1. CdZn3Se3Te (Pmm2), +2.4% uniaxial strain along [010], other dimensions held: r2SCAN theoretical direct band gap 1.215 eV
2. BaSrAg4S4 (C2/m): AM05 formation energy from the elements -0.84 eV per atom
3. Pd2Au2Al (I4/mmm): PET-OMAD-S (machine-learned potential) average volume per atom 15.2 Å^3/atom
4. ScTiAuGa (P4mm): HSE06 DOS within ~0.2 eV of E_F 0.569 states/eV per atom, avg. Fermi velocity v_F 4.221 10⁵ m/s, shear modulus (VRH average) 48.63 GPa, VRH-averaged elastic modulus E 127.8 GPa, elastic constant C11 146.8 GPa, elastic constant C12 89.95 GPa
5. Ti3VC2P2 (P3m1): PBEsol formation energy from the elements -1.04 eV per atom
6. Nb8Ni3Ru (C2/m), -2% biaxial strain in the (001) plane: PBEsol DOS within ~0.4 eV of E_F 0.981 states/eV per atom, total energy per atom referenced to zero strain 10.46 meV atom⁻¹, average of the two in-plane principal stresses (tension taken as positive) -5.370 GPa
7. ordered CdS0.2Te0.8 (R3m), -1.6% uniaxial strain along [1-100]: HSE06 unit cell dimension a 4.500 Å, c 55.92 Å, density ρ 5.546 g/cm³, average nearest-neighbor distance 2.742 Å, minimum first-shell distance around Cd 2.547 Å, distance from cadmium to the furthest atom in its first coordination sphere 2.838 Å
8. ordered Hg0.25Zn0.75S (Amm2): PBEsol lowest zone-center optical phonon frequency (negative if imaginary) 30.49 1/cm, average lattice thermal conductivity at room temperature 4.063 W/m-K, average lattice thermal conductivity of the isotopically pure crystal at room temperature 4.205 W/m-K
9. TiNbSiC (P63mc): r2SCAN+SOC average volume per atom 13.3 Å^3/atom
10. ZnPbSb2 (I-42d): HISS DOS within ~0.4 eV of E_F 0.040 states/eV per atom
11. gamma-gallium selenide (R3m): DD-r2SCANH theoretical direct band gap 2.229 eV; vs experimental value: band gap 2.0 eV
12. ScPd2Ga (P4/mmm): HSE06 average volume per atom 16.3 Å^3/atom; vs experimental value: ScPd2Ga (Fm-3m): volume 15.97 Å³/atom (diffraction)